Simulation summary

crystal & space group & system & method & remark & result & experiment \\
\hline
Ba4 La1 O12 Ru3 & R$\bar{3}$m & iridium-on-ruthenium substitution (Ir$_{Ru}$) (site 1 of 2), 1 in 6 & PBEsol+DMFT & not the ground state & largest long-lived d-shell local moment in the paramagnetic state 1.745 Bohr magnetons; largest instantaneous d-shell moment m$_{inst}$ 2.214 Bohr magnetons & - \\
PdSnS4 & C2/m & - & r²SCAN+D3(BJ) & - & calculated maximum gap around the Fermi energy 0.673 eV; calculated E$_{gap}$ (HOMO-LUMO) 0.673 eV & - \\
C4 Hf1 Nb5 & C2/m & - & mBEEF & - & density of states N(E) averaged over approximately E$_F$ ± 0.2 eV 0.383 states/eV per atom & - \\
ScSbSe2Te & - & As substituting for Te (next to 3 Sb) in a sheet, 1 in 6 & AM05 & doubtful: it includes the strain energy of another functional's geometry & substitution energy 0.6 eV & - \\
Ag2 In1 Y1 & - & (110) thin film, about 10 Å thick, with Cd for the outermost Ag & PBEsol & - & average distance from each atom to its closest neighbor 2.962 angstrom; distance between the outermost atomic planes 8.428 angstrom; nearest-neighbor distance between a substituted site and the rest of the film 3.013 angstrom & - \\
Pb2 Se1 Sr1 Te2 & C2 & - & PBEsol & doubtful & m$_h$* (harmonic average over directions) 0.214 m_0 & - \\
Al3 Pt1 Ta2 & P6$_3$/mmc & - & PET-OMat-S (machine-learned potential) & - & elastic constant C$_{44}$ 96.51 GPa; Hill-averaged Poisson ratio 0.258; longitudinal sound velocity v$_l$ (polycrystalline) 5.207 km/s; v$_t$ (polycrystal) 2.973 km/s; Debye temperature from elastic wave velocities 393.8 K & - \\
Al1 N3 Sc2 & C2/m & - & HSE06 & - & compression modulus 230 GPa & - \\
Co1 Na3 O2 & P4$_2$/mnm & - & PBEsol & - & volume 17 Å³/atom & - \\
Nb6 Ti2 Zr1 & C2/m & (010) surface plane, 9.2 Å film & HSE06 & - & workfunction 4.4 eV & - \\
cubic perovskite PbGeO$_3$ & - & - & vdW-DF3-opt2 & - & compression modulus 169 GPa & bulk modulus 196 GPa (powder, Birch-Murnaghan fit to diamond-anvil-cell P-V data) \\
Sc3ZnGa3Ge2 & P-62m & (10-10) surface, 11.8 Å film & LDA & - & calculated band gap E$_g$ 0.0 eV & - \\